r2SCAN+rVV10 gives Cu2BrCl (space group P-4m2) a V/N of 20.4 Å3/atom.
r2SCAN+rVV10 gives Ag$_2$AlInSe$_4$ (space group P222$_1$) a formation energy of -0.60 eV/atom.
r2SCAN+rVV10 gives As$_2$BaCaMg (space group Cmc2$_1$) a total magnetic moment per atom of 0.00 Bohr magnetons per atom.
a learned potential, on a structure that the potential relaxed and DFT didn't gives Tb2NiAl6 (space group #139) a volume of the MLFF-optimized structure without DFT optimization of 19.07 Å3/atom, an E$_f$ (MLIP energy and geometry, not DFT-relaxed) of -0.511 eV/atom and a MLP-predicted formation energy with respect to competing phases for a structure relaxed by the MLP only, without DFT of 56 meV/atom.
DFT-r2SCAN gives La$_2$Mn$_2$NSi$_2$ (space group P4$_2$/nmc) a formation energy of -0.68 eV/atom.
r2SCAN+U gives Gd$_2$Mo$_2$O$_7$ (space group I4$_1$/a) a total magnetic moment per atom of 1.64 Bohr magnetons per atom. Measurements on Gd2Mo2O7 (cubic pyrochlore, Fd-3m) find a saturation moment per atom of 1.436 μB (powder, 2.5 K, magnetisation).
r2SCAN+rVV10 gives Na$_3$Ni$_{10}$O$_{20}$ (space group P$\bar{1}$) a V/N of 11.4 Å3/atom.
DFT-r2SCAN gives LuTaO4 (space group P21/c) a formation energy of -3.46 eV/atom.